Calculated properties

## ferroelectric LiNbO3 (R3c), +2.4% biaxial strain in the (10-10) plane
GGA-PBEsol results
remark: doubtful
mean electron mass: 1.05 electron masses

## B1 PbS, ε_biax = +0.5% in the (001) plane
GGA-PBE results
remark: without LO-TO splitting
top optical phonon: 51 cm⁻¹
expt.: unstrained PbS (Fm-3m): highest zone-centre phonon 65 cm⁻¹ (at 300 K)

## CuMn2InTe4 (I-42m)
rSCAN results
largest spin moment on one atom: 4.275 μB

## 2H-SiC, initialized in the wurtzite phase
WC results
energy relative to the P3m1 structure: 3.35 meV/atom

## Ga5AlP6 (P3m1, no. 156), -1% uniaxial deformation along [1-100]
GGA-PBEsol results
mean electron mass: 0.31 electron masses

## YLuAl2O6 (P-3m1, no. 164), ε_biax = -3.6% in the (0001) plane
MACE-MPA-0 (machine-learned potential) results
energy relative to the unstrained cell: 21.79 meV/atom
mean in-plane stress, positive in tension: -8.826 GPa

## willemite-II Si3N4 (I-43d), at 15 GPa
GGA-PBEsol results
remark: doubtful
hole mass (harmonic mean over directions): 1.305 m_e

## Sn3C9Si4 (P3m1, no. 156)
PET-OMat-S (machine-learned potential) results
energy of formation: 1.0 eV per atom

## WTiSi2 (R-3m, no. 166)
GGA-PBEsol results
energy of formation: 0.0 eV per atom

## WRuIrCo (Pmmm, no. 47)
GGA-PBEsol results
longest distance from Ir to its first shell of neighbours: 2.670 Å

## BaCrSb2 (I4/mmm), at 6 GPa
GGA-PBE results
lattice constant a: 4.242 Å
lattice constant c: 23.92 Å
density: 6.680 g/cm³
mean distance to the nearest neighbour: 2.939 Å
shortest distance from Sb to its first shell of neighbours: 2.685 Å
longest distance from Sb to its first shell of neighbours: 2.999 Å

## FePtNi6 (Fm-3m, no. 225)
MACE-MPA-0 (machine-learned potential) results
lowest optical phonon at the zone centre (negative if imaginary): 100.7 cm⁻¹

## MnCl2 (C2/m, no. 12), ε_biax = +2.4% in the (001) plane
GGA-PBEsol results
net moment: 0.0 μB per atom

## Mn2SbPb (P-6m2, no. 187)
GGA-PBEsol results
theoretical band gap: 0.0 eV

## PbTi2GeO6 (P4mm, no. 99)
LDA results
hole mass (harmonic mean over directions): 0.524 m_e

## SnSi7C8 (Cm)
GGA-PBEsol results
lattice constant a: 13.69 Å
lattice constant b: 3.137 Å
lattice constant c: 10.43 Å
density: 3.898 g/cm³
mean distance to the nearest neighbour: 1.893 Å
β of the conventional cell: 128.5 °